DFT results

Calculations on IrGe (space group P63/mmc) with SCAN (remark: doubtful: it includes the strain energy of another functional's geometry) yield a formation energy of -0.33 eV/atom. Measurements on IrGe (Pnma) find a formation enthalpy of -66.2 kJ/mol (by direct synthesis calorimetry).
With PET-OMat-S (machine-learned potential), we obtain for Na2HgSnCl6 (space group R3) a formation energy of -1.36 eV/atom.
Calculations on La2NiHfO6 (space group R-3) with DFT (r2SCAN) (remark: not the ground state) yield a formation energy of -3.24 eV/atom.
Calculations on LiNbO3-type TiFeO3 with DFT-LDA yield a formation energy of -2.52 eV/atom. When TiFeO3 (trigonal, R-3) is measured, the formation enthalpy is -1237.6 kJ/mol (298 K).